LDA run on W2TeSe3 in P3m1 finished: volume = 21 A^3/atom
PBEsol run on rock salt BaSe in Fm-3m finished: volume = 35 A^3/atom; vs lab value: volume = 35.94 Å³/atom (diffraction)